W1 Y2 (I4/mmm, tetragonal)
functional: HSE03
volume: 27 Å³ per atom

Pt1 S1 Se1 (P3m1, trigonal), (0001) plane strained biaxially by +3%
functional: rev-vdW-DF2
volume: 19 Å³ per atom

F4 Mn1 Zn1 (Pnc2, orthorhombic)
functional: hybrid DFT (HSE06)
remark: not the ground state
volume: 12 Å³ per atom

Pd3Sb2Sn3 (R-3m)
functional: SOGGA11
remark: doubtful: it relaxed to a cell whose proportions differ from the given one's by over 8%
volume: 23 Å³ per atom

Al1 Pt6 (R-3, rhombohedral)
functional: EAM (force field)
volume: 16 Å³ per atom

K3 Nb1 Se2 Te2 (Fmm2, orthorhombic)
functional: DFT-PBEsol
volume: 35 Å³ per atom

CeMnNiGe2 (I-4m2)
functional: MACE-MPA-0 (machine-learned potential)
volume: 17 Å³ per atom

RbAgSiCl6 (P312)
functional: SevenNet-l3i5 (machine-learned potential)
volume: 30 Å³ per atom

Be2 Se3 Te2 Zn3 (R3m, rhombohedral), at a pressure of 1 GPa
functional: DFT-PBEsol
volume: 22 Å³ per atom

Fe1 La2 Mg1 O6 (C2/m, monoclinic), at a pressure of 2 GPa
functional: DFT (r2SCAN)
volume: 11 Å³ per atom

Te2 Zr3 (I4/mmm, tetragonal)
functional: r²SCAN+D3(BJ)
volume: 25 Å³ per atom

Al2 Co1 Ir2 Mn1 Ti2 (P-4m2, tetragonal)
functional: DFT (r2SCAN)
remark: doubtful
volume: 13 Å³ per atom

Cu1 Mg2 S4 Sc1 (I-42m, tetragonal)
functional: hybrid DFT (HSE06)
volume: 22 Å³ per atom

Co6 Pt3 Rh1 (P3m1, trigonal)
functional: MACE-MPA-0 (machine-learned potential)
volume: 13 Å³ per atom

Ag2 Cd1 O4 Si1 (I-4, tetragonal)
functional: DFT (LDA)
volume: 13 Å³ per atom

Ge1 Hf3 O8 (Cmmm, orthorhombic)
functional: SevenNet-0 (machine-learned potential)
volume: 11 Å³ per atom

C14H8S6 (P2_1/c, monoclinic)
functional: HSE06+D3(BJ)
remark: doubtful: the cell isn't fully relaxed
volume: 13 Å³ per atom
experiment: volume 13.42 Å³/atom (298 K, diffraction)

Ca1 Co1 O8 S2 (C2/m, monoclinic), uniaxial strain ∥ [100]: -0.5%
functional: MACE-MPA-0 (machine-learned potential)
volume: 13 Å³ per atom

SrTiV2O8 (P-3m1), started as P-3m1
functional: DFT-PBEsol
volume: 14 Å³ per atom

Se1 V3 (I-42m, tetragonal), uniaxial strain ∥ [001]: +1.5%
functional: HISS
volume: 13 Å³ per atom

F6 Mo1 Zn1 (R-3, rhombohedral)
functional: DFT-PBEsol
volume: 13 Å³ per atom

C20H14MnO10 (P-1)
functional: rVV10
volume: 10 Å³ per atom
experiment: volume 9.92 Å³/atom (293 K, diffraction)

Hf1 Pt1 Se4 (P1, triclinic)
functional: MACE-MPA-0+D3(BJ) (machine-learned potential)
volume: 23 Å³ per atom

wurtzite InP, (10-10) plane strained biaxially by -0.8%
functional: DFT (r2SCAN)
volume: 25 Å³ per atom
experiment: unstrained InP (F-43m): volume 25.41 Å³/atom (diffraction)

Co1 Fe14 In1 (Cmmm, orthorhombic)
functional: PET-OMat-S (machine-learned potential)
volume: 12 Å³ per atom

Ca2 Hf1 Mo1 O6 (Fm-3m, cubic)
functional: SevenNet-0 (machine-learned potential)
volume: 13 Å³ per atom

Cu1 Mn2 Pd6 (Fmmm, orthorhombic)
functional: DFT-PBEsol
volume: 14 Å³ per atom

TaNb6Co6 (R-3m), -1.5% biaxial strain in the (10-10) plane
functional: DFT (r2SCAN)
volume: 14 Å³ per atom

Ga1 Pt6 Ta1 (P4/mmm, tetragonal)
functional: DFT-PBEsol
volume: 15 Å³ per atom

Y2AuCu (Pmc21)
functional: HSEsol
volume: 22 Å³ per atom

Ca1 Ge1 La2 O6 (R-3, rhombohedral)
functional: DFT (r2SCAN)
volume: 13 Å³ per atom

Cs2 Pb1 Te2 (Ibam, orthorhombic), (001) plane strained biaxially by -1.2%
functional: PET-MAD-S 1.6 (machine-learned potential)
volume: 50 Å³ per atom